DFT results

rev-vdW-DF2 run on TlCl3 [C2/m] finished: Hill shear modulus = 6.66 GPa, E_Hill = 17.31 GPa, ν_H = 0.299
r2SCAN+SOC run on Ca20InHg11 [Cmm2] finished: N(E) within ~0.4 eV of E_F = 0.789 states/eV per atom
DFT-HSE06 run on MoSi3C4 [Pmm2] finished: formation enthalpy = 0.14 eV atom⁻¹
rev-vdW-DF2 run on rhombohedral Sb [R-3m], substitutional Zr dopant (Zr_{Sb}), 1 in 54 finished: N(E) within ~0.4 eV of E_F = 0.302 states/eV per atom
DFT-HSE06 run on BaSr2GaO4F [I4/mcm], Ge at the Ga position (Ge_{Ga}), 1 in 4 finished: calculated maximum gap around the Fermi energy = 3.957 eV, calculated E_LUMO − E_HOMO = 0.981 eV, total spin magnetic moment of the cell = 0.999 μB, maximum site-projected spin moment = 0.198 μB
r2SCAN+SOC run on CaAu2Si2(100) surface [I4/mmm], 12.9 Å film finished: calculated band gap = 0.00 eV
DFT-PBEsol run on RuAl8, (100)-oriented film, about 13 Å thick ({110} on the underlying cubic axes), with Co for the outermost Al finished: magnetization M = 0.11 μB/atom
DFT-HSE06 run on Sc3NiAu2 [P4/mmm] finished: N(E) within ~0.4 eV of E_F = 0.525 states/eV per atom
DFT-r2SCAN run on BaAgCuSb2, (100)-oriented film, about 7 Å thick (on the ordered crystal's own axes), with Co for the outermost Cu (remark: doubtful) finished: E_vac − E_F = 3.92 eV
DFT-PBEsol run on Sc3RuGa2Zn3 [P-62m] finished: single-crystal elastic constant C33 = 132.9 GPa, single-crystal elastic constant C44 = 53.04 GPa, maximum phonon frequency at Γ (simulation cell) = 237.3 cm^-1, ν_H = 0.342, aggregate compressional wave velocity V_P = 4.818 km/s, v_t (polycrystal) = 2.359 km/s
DFT (LDA) run on Nb4AlC2As [P-6m2], neutral Nb vacancy (site 1 of 2), 32-atom cell finished: N(E) within ~0.4 eV of E_F = 0.387 states/eV per atom
MGGAC run on Pt5GaP [P4/mmm] finished: N(E) within ~0.4 eV of E_F = 0.183 states/eV per atom
DFT-r2SCAN run on wurtz-stannite MgCu2SiS4, Pt at the Cu position (Pt_{Cu}), 25% Pt finished: calculated maximum gap around the Fermi energy = 2.028 eV, calculated E_LUMO − E_HOMO = 0.000 eV; vs expt.: undoped MgCu2SiS4 (Pmn21): band gap = 3.2 eV (powder, UV/Vis/NIR diffuse reflectance)
r2SCAN+rVV10 run on Fe2Co2PtNi [P3m1] finished: N(E) within ~0.4 eV of E_F = 0.587 states/eV per atom, spin polarization near E_F = -57.76 %, maximum site-projected spin moment = 3.100 μB
DFT-r2SCAN run on Mn2FeAl [P4mm] (remark: doubtful) finished: length of lattice vector a = 2.683 Å, lattice parameter c = 7.166 Å
MS-PBEl run on ordered Mg2In2.5Ga0.5(001) surface [P-1], 13.5 Å film (remark: doubtful: it includes the strain energy of another functional's geometry) finished: specific surface energy = 0.63 J/m^2